{"formula": "tetragonal YOF", "sg": "P4/nmm", "case": "(100) surface, 7.6 Å film", "xc": "PBEsol", "electron affinity [eV]": 1.31}
{"formula": "silver nitrite", "sg": "Imm2, No. 44", "case": "2D form, number of layers: 2", "xc": "LDA", "electron affinity [eV]": 6.13}
{"formula": "γ-InSe", "sg": "R3m", "case": "sheet, 3 layers", "experimental value": "InSe (layered, R3m): electron affinity = 4.45 eV (few layers)", "xc": "MS2", "electron affinity [eV]": 4.55}
{"formula": "BiSb3Se6", "case": "sheet", "xc": "rev-vdW-DF2", "electron affinity [eV]": 5.17}